{"compound": "AlLiN₃Sb", "space_group": "P2₁, No. 4", "method": "HSE06", "calculated Eg (direct) [eV]": 3.35}
{"compound": "F₃PbRb", "space_group": "R3c, No. 161", "method": "HSE06", "calculated Eg (direct) [eV]": 5.68, "calculated electronic band gap Eg with SOC included [eV]": 4.66}
{"compound": "Cl₄HfHg", "space_group": "C2/c, No. 15", "method": "HSE06", "calculated Eg (direct) [eV]": 2.19}
{"compound": "O₄SeTe", "space_group": "P-4, No. 81", "method": "HSE06", "calculated Eg (direct) [eV]": 4.24}
{"compound": "YSbO4", "space_group": "P2/c", "method": "HSE06", "calculated Eg (direct) [eV]": 4.61, "calculated electronic band gap Eg with SOC included [eV]": 4.61, "volumetric mass density [g/cm³]": 5.99, "energy relative to competing phases [meV per atom]": 24}
{"compound": "Ba₂MgS₄Zn", "space_group": "Cm, No. 8", "method": "r²SCAN+rVV10", "calculated Eg (direct) [eV]": 2.61}
{"compound": "BiF3", "space_group": "P63/mmc", "method": "r²SCAN+rVV10", "calculated Eg (direct) [eV]": 5.90}
{"compound": "C₄H₄O₂N₄", "space_group": "Fmmm, No. 69", "method": "HSE06+D3", "calculated Eg (direct) [eV]": 4.59, "volumetric mass density [g/cm³]": 1.79, "energy relative to competing phases [meV per atom]": 134}
{"compound": "CuS₄ScZn₂", "space_group": "R3m, No. 160", "method": "HSE06", "calculated Eg (direct) [eV]": 2.30}
{"compound": "t-HfO₂", "method": "HSE06", "calculated Eg (direct) [eV]": 6.45, "expt.": "HfO2 (monoclinic, P21/c): smallest direct gap = 5.61 eV (powder, 300 K, diffuse reflectance)"}
{"compound": "CaCrO₄", "space_group": "I4₁/amd, No. 141", "method": "HSE06", "calculated Eg (direct) [eV]": 3.70}
{"compound": "double perovskite AgAsCl₆Cs₂", "space_group": "Fm-3m, No. 225", "method": "HSE06", "calculated Eg (direct) [eV]": 3.28, "volumetric mass density [g/cm³]": 3.78, "energy relative to competing phases [meV per atom]": 18}